Calculated properties

hexagonal CsMnBr3 (P63/mmc), -1% biaxial strain in the (0001) plane; HSE06 (remark: not the ground state); largest atomic spin magnetic moment 4.616 μB [measured: unstrained CsMnBr3 (P63/mmc): ordered moment 3.3 μB (for Mn, extrapolated to 0 K, by neutron scattering)]
trigonal Cs2LiCoF6 (P-3m1); MS-B86bl; largest atomic spin magnetic moment 3.162 μB
rhombohedral Mg2MoInO6 (R3); PBEsol+SOC; largest atomic spin magnetic moment 0.773 μB; maximum absolute m_orb over all atomic sites 0.112 μB
cubic K2OsBr6, +2% uniaxial strain along [111]; MN15-L (remark: doubtful: the cells may be in different spin or electronic states, so their differences needn't come from the stated change); largest atomic spin magnetic moment 1.775 μB
beta-O (R-3m), -1% biaxial strain in the (0001) plane; r2SCAN; largest atomic spin magnetic moment 0.653 μB
rhombohedral BaOsF6 (R-3m), at 2.5 GPa; r2SCAN (remark: doubtful: the result may have an error that comes from the set-up or the analysis); largest atomic spin magnetic moment 1.204 μB
tetragonal Na3MoO4 (I-42m), on the lattice of Na3CrO4; TASK; largest atomic spin magnetic moment 0.740 μB
FeCl2, nanosheet, on the lattice of CuCl2; r2SCAN; largest atomic spin magnetic moment 3.601 μB
Mg2ZnCoF8 (P-1), +1.12% shear strain between [100] and [001]; PBEsol; largest atomic spin magnetic moment 2.548 μB; energy difference ΔE with respect to the unstrained lattice 0.330 meV per atom; shear stress 0.838 GPa
rhombohedral SrVF6 (R-3m), spins ferromagnetic; LDA+U; largest atomic spin magnetic moment 0.962 μB
tetragonal CoGa2S4 (I-4), spins 120° spiral; PBEsol; largest atomic spin magnetic moment 2.098 μB; E − E(parallel-spin start) -11.40 meV per Co atom
cubic Rb2LiNiF6 (Fm-3m), spins alternating (001) planes; PBEsol+SOC (remark: doubtful: the cells may differ in a second way, such as a distortion that only some of them made, so their differences needn't come from the stated change); largest atomic spin magnetic moment 0.770 μB; total energy relative to the FM-initialised calculation -10.50 meV per Ni atom
monoclinic Ti5Cr3C2N2 (C2); HSE06 (remark: doubtful); largest atomic spin magnetic moment 2.786 μB
UMn2Sn2 (I4/mmm); PBEsol+SOC (remark: not the ground state); largest atomic spin magnetic moment 2.479 μB; maximum absolute m_orb over all atomic sites 2.801 μB
monoclinic MnBr2 (C2/m); PBE0-1/3; largest atomic spin magnetic moment 4.697 μB [measured: MnBr2 (trigonal, P-3m1): ordered moment 5 μB (for Mn, 1.35 K)]
orthorhombic NiMoO4 (Cmcm), spins up-down-up-down; PBEsol; largest atomic spin magnetic moment 1.468 μB; relative energy E_rel (ferromagnetic start = 0) -27.23 meV per Ni atom [measured: NiMoO4 (C2/m): ordered moment 1.45 μB (for Ni, 1.5 K, neutron powder diffraction)]
tetragonal CoSi4O10 (P4/ncc); vdW-DF2; largest atomic spin magnetic moment 1.979 μB
rhombohedral CrMoF6 (R-3); PBEsol; largest atomic spin magnetic moment 3.024 μB
rhombohedral VHfTaS6 (R-3), R-3 order with 100% unlike pairs; HSE06+D3(BJ); largest atomic spin magnetic moment 1.801 μB
cubic Ba2UMnS6 (Fm-3m), +1.5% uniaxial strain along [110]; r2SCAN+SOC; largest atomic spin magnetic moment 4.003 μB; maximum absolute m_orb over all atomic sites 0.426 μB
UPt (Cmcm), +1.2% biaxial strain in the (001) plane; TM (remark: doubtful: a label or description may not fit the structure that was computed); largest atomic spin magnetic moment 1.166 μB
orthorhombic Cr2OTeBr2 (Pmmn), at 1 GPa; HISS; largest atomic spin magnetic moment 3.154 μB
monoclinic C8H32B6CrO2 (P21/c), at 3 GPa; TASK (remark: not the ground state; doubtful: the run may have ended in a false, metastable or unconverged electronic or spin state); largest atomic spin magnetic moment 2.115 μB
KRhF6 (R-3), -1% biaxial strain in the (10-10) plane; HSE06; largest atomic spin magnetic moment 1.357 μB
cubic perovskite CsMnCl3, +3% biaxial strain in the (001) plane; LDA; largest atomic spin magnetic moment 4.118 μB; magnetocrystalline anisotropy energy (MAE, easy axis positive) -0.006 meV per atom; K_MCA (> 0 for an easy axis) -0.038 MJ/m³; orbital magnetic moment of the most magnetic element 0.009 μB; energy difference ΔE with respect to the unstrained lattice 8.311 meV per atom; average in-plane normal stress (+ tensile, − compressive) 2.147 GPa
triclinic Cr3As2O8 (P-1), on the lattice of Cu3As2O8; HSE06 (remark: doubtful: two programs disagree under PBEsol); largest atomic spin magnetic moment 3.273 μB
tetragonal K2BaIrO4 (I-4m2), -1% biaxial strain in the (001) plane; r2SCAN; largest atomic spin magnetic moment 1.667 μB; energy difference ΔE with respect to the unstrained lattice 2.457 meV per atom; average in-plane normal stress (+ tensile, − compressive) -2.038 GPa
monoclinic SrMnCl4 (P2/m); LDA; largest atomic spin magnetic moment 4.446 μB
NiTa2O6 (Cmmm); PBEsol+U (remark: not the ground state); largest atomic spin magnetic moment 1.746 μB [measured: NiTa2O6 (P42/mnm): ordered moment 1.93 μB (for Ni, at 2 K, by neutron diffraction, on a powder)]
rhombohedral MgMn4S3Se2 (R3m), on the lattice of MgCd4S3Se2; LDA; largest atomic spin magnetic moment 4.747 μB
Mg6MnO8 (Fm-3m), +0.5% uniaxial strain along [001]; vdW-DF-C09; largest atomic spin magnetic moment 2.733 μB
trigonal SrFeRuO6 (P312); r2SCAN; largest atomic spin magnetic moment 2.547 μB